DFT results

Task: estimate the PBE result for InGaAlP3 (space group P3m1) (+1.2% shear strain between [1-100] and [0001]).
Answer: conduction-band effective mass 0.11 m0

Task: estimate the optB86b-vdW result for chromium mononitride (space group I4/mmm, #139).
Answer: mean atomic volume 8.7 Å³/atom
Experiment gives CrN (Fm-3m) a volume of 8.92 Å³/atom (diffraction).

Task: estimate the PET-OMat-S (machine-learned potential) result for orthorhombic La-123 (+3% biaxial strain in the (001) plane).
Answer: energy relative to the unstrained structure 17.34 meV per atom and average in-plane stress (tensile positive) 6.278 GPa

Q: What does PBE give for Al₃AsSb₂ (space group P3m1, #156) (+3% biaxial strain in the (11-20) plane, other dimensions held)?
A: The ⟨dNN⟩ is 2.633 Å, the minimum first-shell distance around Sb is 2.696 Å and the first-shell Sb bond distance (max.) is 2.763 Å.

Task: estimate the r2SCAN result for Pb2ZrTiO6 (space group Pmm2).
Answer: lowest q = 0 optical phonon frequency ν_opt (minus sign if imaginary) 32.28 cm^-1

Task: estimate the PBE+U result for Sr₂V₃Ag₂O₁₀ (space group Fmm2, #42).
Answer: mean atomic volume 13.1 Å³/atom

Task: estimate the WC result for Pt₄Pd (space group R-3m, #166).
Answer: density of states within about 0.2 eV of the Fermi energy 1.884 states/eV per atom

Q: What does r2SCAN give for HgZnAl₆ (space group P4/mmm, #123)?
A: The lattice parameter a is 4.056 Å, the cell length c is 8.110 Å, the crystallographic density Dx is 5.325 g/cc, the ⟨dNN⟩ is 2.812 Å, the minimum first-shell distance around Zn is 2.794 Å and the first-shell Zn bond distance (max.) is 2.868 Å.